DFT results

CoPd (space group P-6m2) by DFT (PBEsol) => total magnetic moment per atom 1.12 μB/atom [observed: CoPd (Fm-3m): saturation moment per atom 1.16 μB (extrapolated to 0 K and infinite field, magnetic induction)]
In2SeS (space group R3m) by GW (G₀W₀@PBEsol) => theoretical minimum direct band gap 1.118 eV
TaWCSi (space group C2/m), (001) in-plane biaxial strain of -1.2% by MACE-MPA-0 (machine-learned potential) => cell volume per atom 12.8 Å³/atom
wurtzite gallium(III) arsenide (space group P6_3mc) by GW (G₀W₀@PBE) => theoretical energy gap 1.18 eV [observed: GaAs (phase not stated): band gap 1.43 eV (E0 gap)]
C15 TaV2 (space group Fd-3m) by DFT-LDA => DOS near E_F (about ±0.2 eV) 1.384 states/eV per atom
α-quartz beryllium difluoride (space group P3_121) by DFT (PBE) => formation energy per atom -3.26 eV atom⁻¹ [observed: formation enthalpy -1027 kJ/mol (298 K, Kubaschewski thermochemical tables)]
InAlO3 (space group R32) by DFT-LDA => theoretical minimum direct band gap 2.849 eV
strontium disilicide (space group P-3m1) by PET-OMAD-S (machine-learned potential) (remark: without LO-TO splitting) => highest optical phonon frequency at Γ 426 cm-1
In2GaAlSe6 (space group Cm) by MACE-MPA-0+D3(BJ) (machine-learned potential) => lowest zone-center optical phonon frequency (negative if imaginary) 34.00 cm-1
ilmenite nickel titanium oxide, uniaxial strain ∥ [1-100]: -2.4% by DFT (PBE) => mean lateral strain ε_lat 0.819 %
K2Zn6O7 (space group P4_2/mnm), (100) in-plane biaxial strain of -1.5% by DFT (PBEsol) => CBM effective mass 0.22 m0
C (space group Fd-3m), at 4 GPa by DFT (PBEsol) => static k value 5.8 [observed: C (diamond, Fd-3m) at ambient pressure: static permittivity 5.7 (CVD)]